Computed values

Formula; Space group; System; Theory; Remark; Result; experimental value
Cd2BiCl; R3m; -; r2SCAN+D3(BJ); -; mean atomic volume 33.6 Å³/atom; -
rocksalt europium monotelluride; Fm-3m; -; PBEsol; doubtful; "DOS within ~0.2 eV of E_F 0.036 states/eV per atom; spin polarization near the Fermi level 98.87 %"; -
GeSnSSe; P4/mmm; -; PBE; -; E_form -0.25 eV atom⁻¹; -
marcasite-type osmium diphosphide; -; +1% [100] uniaxial strain; PBEsol; -; mean atomic volume 14.6 Å³/atom; unstrained OsP2 (Pnnm): volume 14.45 Å³/atom (120 K, diffraction)
tetragonal barium dioxide; I4/mmm; (110) plane strained biaxially by +1%; vdW-DF-cx; -; mean atomic volume 16.7 Å³/atom; unstrained BaO2 (I4/mmm): volume 16.52 Å³/atom (diffraction)
Hf2W2NbN5; Cm; -; WC; -; DOS within ~0.2 eV of E_F 0.300 states/eV per atom; -
SnGeSb4Se8; Cm; (010) plane strained biaxially by -3%; r²SCAN; -; mean atomic volume 27.7 Å³/atom; -
tantalum monophosphide; P-6m2; (0001) plane strained biaxially by -1.2%; PBE; -; lowest zone-centre optic mode frequency (negative when imaginary) 333.9 cm-1; -
Li2SbTaO6; R3; -; LDA; -; E_form -2.43 eV atom⁻¹; -
CuAlTi2O6; R3; (0001) plane strained biaxially by +2.4%; r²SCAN; doubtful; static dielectric constant 30.6; -
HfTiVTe6; P3m1; -; optB88-vdW; -; "DOS within ~0.2 eV of E_F 0.513 states/eV per atom; spin polarization near the Fermi level 39.53 %; maximum local spin moment 1.521 μB"; -
Al7CCl12; R-3; fixed Ga7CCl12 cell; PBE; doubtful; DOS within ~0.4 eV of E_F 0.188 states/eV per atom; -